TiAu$_{2}$, (001)-cut slab, about 13 Å thick by r²SCAN => density of electronic states g(E) within roughly 0.2 eV on either side of the Fermi level 0.767 states/eV per atom, maximum spin magnetic moment on a single atom 0.713 Bohr magnetons
orthorhombic GaAl$_{2}$AsSb$_{2}$ (Imm2, No. 44), (100) facet, 8.5 Å film by r2SCAN+D3(BJ) => valence band maximum below the vacuum level 5.17 eV
PtPdSi (I-4m2) by AM05 => density of electronic states g(E) within roughly 0.4 eV on either side of the Fermi level 0.420 states/eV per atom
In4Te3S, sheet by GGA-PBEsol => average nearest-neighbor distance ⟨d$_{NN}$⟩ 2.687 angstrom, thickness t measured between outermost atomic centres 3.817 angstrom, a-axis length 5.963 angstrom, length of lattice vector b 8.360 angstrom, mean separation ⟨d⟩ between sulfur and its 3 closest neighbors 2.555 angstrom, mean separation ⟨d⟩ between tellurium and its 3 closest neighbors 2.857 angstrom
cubic SnSe$_{2}$ (Fd$\bar{3}$m, No. 227) by GGA-PBEsol => mass density 5.794 g/cc, average nearest-neighbor distance ⟨d$_{NN}$⟩ 2.714 angstrom, a-axis length 10.82 angstrom, mean separation ⟨d⟩ between selenium and its 3 closest neighbors 2.714 angstrom [experiment: SnSe2 (trigonal, P-3m1): density 6.01 g/cm³]
Ga2AsSb (R3m) by LDA => density of electronic states g(E) within roughly 0.4 eV on either side of the Fermi level 0.043 states/eV per atom
trigonal Ti$_{3}$Mo$_{3}$C$_{2}$P$_{4}$ (P$\bar{3}$m1, No. 164) by LDA => density of electronic states g(E) within roughly 0.4 eV on either side of the Fermi level 0.433 states/eV per atom
hexagonal MoNbN$_{2}$ (P$\bar{6}$m2, No. 187) by GGA-PBE => a-axis length 2.958 angstrom, unit-cell parameter c 5.505 angstrom
monoclinic Ta$_{4}$MoWC$_{2}$N$_{4}$ (Cm, No. 8) by LAK (remark: doubtful: it includes the strain energy of another functional's geometry) => formation energy per atom -0.70 eV atom⁻¹
rhombohedral ScAlAs$_{2}$ (R$\bar{3}$m, No. 166), $\mathrm{S_{As}}$, 7.14% S by GGA-PBE => density of electronic states g(E) within roughly 0.4 eV on either side of the Fermi level 0.252 states/eV per atom
triclinic Mg$_{3}$In$_{2}$SiO$_{8}$ (P1, No. 1), neutral $\mathrm{v_{O}}$ (site 6 of 8), 28-atom cell by HSE06@PBE => calculated widest gap in the density of states around E$_{F}$ 2.136 eV, calculated HOMO-LUMO gap 2.136 eV
tetragonal LaPd$_{2}$Sb$_{2}$ (P4/nmm, No. 129) by GGA-PBE => V/N 23.3 Å^3/atom
orthorhombic TiAl$_{2}$ (Cmcm, No. 63) by r²SCAN => density of electronic states g(E) within roughly 0.4 eV on either side of the Fermi level 0.632 states/eV per atom
hexagonal SiSbAsO$_{7}$ (P6$_{3}$, No. 173) by SevenNet-0 (machine-learned potential) => elastic Debye temperature θ$_{D}$ 372.3 K
monoclinic BiSb$_{3}$Se$_{4}$Te$_{2}$ (Pm, No. 6), 2D sheet, 2 layers by LDA (remark: doubtful) => CBM depth below vacuum 4.93 eV
orthorhombic MgSn$_{3}$O$_{4}$ (Amm2, No. 38), 2D sheet, 2 layers by RPBE+D3 (remark: doubtful) => valence band maximum below the vacuum level 4.85 eV
ramsdellite MnO$_{2}$ (Pnma, No. 62), (100) facet, 4.5 Å film by LDA (remark: not the ground state) => valence band maximum below the vacuum level 6.53 eV
rhombohedral MgGeN$_{2}$ (R3m, No. 160) by PBE0@PBE => calculated widest gap in the density of states around E$_{F}$ 2.204 eV, calculated HOMO-LUMO gap 2.204 eV [experiment: MgGeN2 (Pna21): band gap 4.28 eV (film, optical transmittance)]
Ni2SiO4 (Fd-3m), Ge substituting for Si, 1 in 4 by GGA-PBEsol => total spin magnetic moment of the cell 16 Bohr magnetons, maximum spin magnetic moment on a single atom 1.550 Bohr magnetons
β-Sn-type InSb, (100) facet, 8.7 Å film by GGA-PBEsol => WF 4.39 eV [experiment: InSb (F-43m): work function 4.77 eV (300 K, photoelectric emission)]
Si (R-3m), under -2% of biaxial strain in the (111) plane by GGA-PBEsol => a-axis length 3.766 angstrom, unit-cell parameter c 9.506 angstrom
anatase IrO$_{2}$ (I4$_{1}$/amd, No. 141), neutral $\mathrm{Ir_{i}}$, 30-atom cell by r2SCAN+D3(BJ)-ATM => density of electronic states g(E) within roughly 0.4 eV on either side of the Fermi level 0.421 states/eV per atom
trigonal Sr$_{3}$ZrNb$_{2}$O$_{9}$ (P$\bar{3}$m1, No. 164) by SevenNet-l3i5 (machine-learned potential) (remark: doubtful: the cell and its end members may not have kept one structure) => SrNbO$_{3}$–SrZrO$_{3}$ mixing energy (Pm$\bar{3}$m endmembers as reference) 17.26 meV/atom
delta-GaSe (P63mc), sheet, 1 layer by HSE06@PBE => valence band maximum below the vacuum level 6.25 eV [experiment: GaSe (phase not stated): ionisation energy 5.4 eV]
rhombohedral Bi$_{3}$SbTe$_{6}$ (R3m, No. 160), $\mathrm{Ge_{Bi}}$ (site 2 of 3), 1 in 12 by r2SCAN+rVV10 => calculated widest gap in the density of states around E$_{F}$ 0.517 eV, calculated HOMO-LUMO gap 0.000 eV
W2Mo2S7Te (P3m1), neutral Mo-on-W antisite (next to 6 S), 36-atom cell, from the pure elements by r2SCAN+D3(BJ)-ATM => defect formation energy -0.23 eV
orthorhombic Cs$_{2}$Ni$_{3}$Se$_{4}$ (Fmmm, No. 69) by GGA-PBE => a-axis length 6.259 angstrom, length of lattice vector b 10.67 angstrom, unit-cell parameter c 15.36 angstrom
trigonal BaCd$_{2}$Sb$_{2}$ (P$\bar{3}$m1, No. 164), (10$\bar{1}$1) facet, 11.2 Å film by GGA-PBE => surface energy σ 0.25 J m-2
LaLuO3, (11-20) film, about 8 Å thick (on the ordered crystal's own axes), with Y for the outermost La by RPBE => CBM depth below vacuum 1.74 eV
cubic TlAg (Pm$\bar{3}$m, No. 221) by MACE-MPA-0 (machine-learned potential) => bulk modulus 36 GPa
WC-type MoP, (11$\bar{2}$0) facet, 6.4 Å film by GGA-PBEsol => surface energy σ 2.65 J m-2
Sn3SiGe4 (P-43m), Al substituting for Sn, 1 in 12 by LDA (remark: doubtful) => density of electronic states g(E) within roughly 0.4 eV on either side of the Fermi level 0.136 states/eV per atom